First-principles data

We ran DFT (PBE) on Al substituting for Ge in PbGePBr in Pmn21 (12.5% Al) and found that its theoretical widest gap near the Fermi level is 0.281 eV and its theoretical gap between filled and empty levels is 0.000 eV.
Experiment gives Mo0.25W0.75S2 (alloy, P63/mmc) a band gap of 2.27 eV (1 layer, 300 K, scanning tunnelling spectroscopy). When a neutral S vacancy (site 2 of 4) in ordered Mo₀.₂₅W₀.₇₅S₂ in Imm2 (24-atom host supercell) is calculated with PBE+D3(BJ), the theoretical widest gap near the Fermi level is 0.432 eV and the theoretical gap between filled and empty levels is 0.432 eV.
We ran DFT (PBEsol) on GaInN₃Sc in P3m1 and found that its theoretical widest gap near the Fermi level is 1.562 eV and its theoretical gap between filled and empty levels is 1.562 eV.
We ran HSE06@PBE on a neutral S vacancy in ordered SnSe₀.₅S₁.₅ in P-3m1 (36-atom host supercell) and found that its theoretical widest gap near the Fermi level is 1.110 eV and its theoretical gap between filled and empty levels is 1.110 eV.
As measured, undoped GaN (2H, P63mc) has a band gap of 3.4 eV. We ran HSE06@PBE on a neutral Ga vacancy in GaN (36-atom host supercell) and found that its theoretical widest gap near the Fermi level is 1.077 eV, its theoretical gap between filled and empty levels is 0.468 eV and its largest spin moment on one atom is 0.239 μB.
Experiment gives NNbO (P21/c) an optical gap of 2.1 eV (at an unstated temperature, on a film). We ran DFT (r2SCAN) on baddeleyite-type NNbO and found that its theoretical widest gap near the Fermi level is 1.952 eV and its theoretical gap between filled and empty levels is 1.952 eV.
When ordered WS₁.₂₅Se₀.₇₅ in P3m1 is calculated with optB88-vdW, the theoretical widest gap near the Fermi level is 0.656 eV and the theoretical gap between filled and empty levels is 0.656 eV.
We ran DFT (PBE) on cubic perovskite F₃MgRb in Pm-3m and found that its theoretical widest gap near the Fermi level is 6.942 eV and its theoretical gap between filled and empty levels is 6.942 eV.